Q: What does HSE06 give for LiPd2V (P4/mmm)?
A: The volume is 14 Å^3/atom.

Task: estimate the PET-MAD-S 1.6 (machine-learned potential) result for CNNaO (R3m).
Answer: volume 14 Å^3/atom
Experimentally, it has a volume of 13.93 Å³/atom (diffraction).

Task: estimate the HSE06 result for CLaSnTi2 (P4/mmm).
Answer: volume 20 Å^3/atom

Task: estimate the PET-OMAD-S (machine-learned potential) result for NaYAs2O7 (C2).
Answer: volume 15 Å^3/atom

Task: estimate the MACE-MPA-0 (machine-learned potential) result for Ni2CuAl (Pmmm).
Answer: volume 12 Å^3/atom

Q: What does BEEF-vdW give for Sc2Se2Te (Immm)?
A: The volume is 28 Å^3/atom.

Task: estimate the MACE-MPA-0 (machine-learned potential) result for GaOSc3 (Pm-3m).
Answer: volume 17 Å^3/atom

Q: What does PBEsol give for As2CaCu2 (I4/mmm)?
A: The volume is 17 Å^3/atom.

Q: What does MS2 give for SrNi2B2N (I4/mmm)?
A: The volume is 11 Å^3/atom.

Q: What does BEEF-vdW give for O4Ru (C2/c) (under an applied pressure of 1.5 GPa)?
A: The volume is 16 Å^3/atom.

Task: estimate the PBEsol result for ordered Lu2Te2.5S0.5 (Pm).
Answer: volume 31 Å^3/atom

Q: What does EAM (force field) give for Pd2PtTi (Cmcm)?
A: The volume is 16 Å^3/atom.